DFT results

Within BEEF-vdW, C14 Mg2Ca is found to have an enthalpy of formation of -0.13 eV atom⁻¹. Experimentally, it has a formation enthalpy of -39.4 kJ/mol (by acid solution calorimetry).
Ni3Ti-type Pd3Hf was studied in optB86b-vdW, where its enthalpy of formation equals -0.90 eV atom⁻¹. In the lab, it shows a formation enthalpy of -354 kJ/mol, or -0.9172 eV/atom (powder, direct synthesis calorimetry).